Simulation summary

crystal, symmetry, case, method, remark, result, experiment
ZrTiSn₂O₆, P4/mmm, -, DFT-LDA, doubtful: it includes the strain energy of another functional's geometry, ΔEf -2.56 eV atom⁻¹, -
Al₄NiCo₃, R3, -, PW91, -, density of states N(E) averaged over approximately EF ± 0.2 eV 0.737 states/eV per atom, -
ReMoNb₂SeS₇, -, freestanding sheet, revPBE, -, density of states N(E) averaged over approximately EF ± 0.2 eV 0.323 states/eV per atom, -
Au2In3Sb, R3m, -2.25% biaxial strain in the (0001) plane, PBE+D3(BJ), -, theoretical bandgap 0.00 eV, -
InBP₂, P3m1, -, DFT-LDA, -, cell volume per atom 17.4 A^3/atom, -
zirconium titanate, Cmmm, +0.75% [001] uniaxial strain, DFT-LDA, -, cell volume per atom 11.3 A^3/atom, -
CdCsN₃O₆, R3, -, DFT (PBEsol), -, εs 6.8, -
HZO, P-4m2, under biaxial strain of -1.5% in the (001) plane, PET-OMat-S (machine-learned potential), -, lowest zone-centre optic mode frequency (negative when imaginary) 94.84 1/cm, -
Be₄TeO₇, F-43m, -, GW (G0W0 from PBEsol), -, theoretical smallest valence-to-conduction band gap at the same k-point 4.068 eV, -
Pt, Fm-3m, -, AM05, -, elastic tensor component C44 82.24 GPa, C44 76.5 GPa (fcc)
MoWNb, P3m1, -, SCAN, -, ⟨vF⟩ 7.932 10⁵ m/s, -
rock-salt zirconium carbide, Fm-3m, -, PET-OMAD-S (machine-learned potential), -, cell volume per atom 12.7 A^3/atom, "volume 12.98 Å³/atom (298 K, diffraction)"
Sn₃V₂S₈Se₂, P3m1, under biaxial strain of -3% in the (0001) plane, r2SCAN meta-GGA, -, density of states N(E) averaged over approximately EF ± 0.4 eV 0.328 states/eV per atom; electron spin polarization in an energy window around EF 75.59 %; maximum site-projected spin moment 1.312 Bohr magnetons, -
Co₅IrMoTa, Amm2, -, SevenNet-0 (machine-learned potential), -, lowest zone-centre optic mode frequency (negative when imaginary) 67.85 1/cm, -
In₃AlP₂Bi₂, R3m, -, DFT-LDA, -, density of states N(E) averaged over approximately EF ± 0.2 eV 0.162 states/eV per atom, -
WAsI, Pm, under biaxial strain of -1.5% in the (001) plane, r²SCAN+rVV10, -, density of states N(E) averaged over approximately EF ± 0.4 eV 0.459 states/eV per atom, -
orthorhombic sodium tetrafluoroborate, -, -, DFT (PBEsol), -, cell volume per atom 12.0 A^3/atom, volume 12.11 Å³/atom (diffraction)
rock-salt cadmium telluride, -, -, DFT (PBEsol), -, cell volume per atom 26.8 A^3/atom, CdTe (F-43m): volume 34.01 Å³/atom (diffraction)
AlGa₂As₃, Imm2, under biaxial strain of +2% in the (001) plane, PBEsol+D3(BJ), -, "hole effective mass mh* harmonically averaged over directions 0.123 m₀; E_strained − E_unstrained 6.022 meV atom⁻¹; average in-plane normal stress (+ tensile, − compressive) 2.114 GPa", -
Ni₃Co₂Si₁₀, Immm, +0.8% [010] uniaxial strain, DFT (PBEsol), -, distance from Si to its farthest first-shell neighbor 2.738 Å; average lateral strain -0.283 %, -
DyHf2Zr, Pmm2, -, r2SCAN meta-GGA, -, magnetic moment 1.27 μB/atom, -
In₄PSb₃, Amm2, -, PET-OMat-S (machine-learned potential), -, ΔEf -0.11 eV atom⁻¹, -
Zn2TiMnO6, P4/mmm, -, DFT-LDA, not the ground state; doubtful, density of states N(E) averaged over approximately EF ± 0.2 eV 0.164 states/eV per atom; electron spin polarization in an energy window around EF 52.39 %, -
CoIrRu₂, P3m1, under biaxial strain of +2% in the (0001) plane, DFT (PBE), -, lattice strain perpendicular to the (0001) planes -1.218 %, -
Hf₅S₃Se₇, Cm, -, PBE+D3(BJ), -, hole effective mass mh* harmonically averaged over directions 0.322 m₀, -
rhombohedral Bi2Se3, R-3m, "+2% biaxial strain in the (0001) plane, other dimensions held", PBE+D3(BJ), -, ⟨dNN⟩ 2.928 Å; shortest center-to-vertex distance in the Bi coordination polyhedron 2.886 Å; distance from Bi to its farthest first-shell neighbor 3.096 Å, -
Sn₂V, P6₄22, +2.4% [0001] uniaxial strain, DFT (PBEsol), -, average lateral strain -0.515 %, -
AlHgGd, P6₃/mmc, same cell size and shape as GdHgPb, DFT (PBE), doubtful, density of states N(E) averaged over approximately EF ± 0.2 eV 1.228 states/eV per atom; electron spin polarization in an energy window around EF -30.62 %, -
ZrSSe, Cm, -, DFT (PBEsol), -, theoretical bandgap 0.00 eV, "ZrSSe (P-3m1): band gap 1.46 eV (single crystal, n-type, approximate)"
AuSbTe₂, R3m, -, WC, -, density of states N(E) averaged over approximately EF ± 0.2 eV 0.602 states/eV per atom; ⟨vF⟩ 8.108 10⁵ m/s, -
silver, Fm-3m, +1.5% [110] uniaxial strain, DFT (PBEsol), -, theoretical bandgap 0.00 eV, "unstrained Ag (Fm-3m): band gap 0 eV (a metal, no gap)"
AlW₂Hf₂C₃, P-3m1, -, r2SCAN meta-GGA, -, cell volume per atom 13.2 A^3/atom, -